We ran GGA-PBEsol on CaLaPtSi in Pm and found that its volume is 24.2 Å³ per atom.
We ran GGA-PBEsol on Ti5SeS3 in Cm and found that its volume is 16.3 Å³ per atom.
We ran vdW-DF2 on TiRu₂Si in Fm-3m and found that its volume is 14.3 Å³ per atom.
When CdSe in P4₂/mnm is calculated with r²SCAN, the volume is 30.4 Å³ per atom. When CdSe (P63mc) is measured, the volume is 28.05 Å³/atom (diffraction).
When bcc Ag is calculated with LDA, the volume is 16.3 Å³ per atom. In the lab, Ag (Fm-3m) shows a volume of 17.05 Å³/atom (293 K, diffraction).
We ran GGA-PBEsol on PbCd₃Se₂TeS in Fmm2 and found that its volume is 31.0 Å³ per atom.
When Ca₆SSe₃Te₂ in C2/m is calculated with HSE, the volume is 27.8 Å³ per atom.
We ran GGA-PBEsol on Ru₈CoRhNi₆ in Cm and found that its volume is 12.2 Å³ per atom.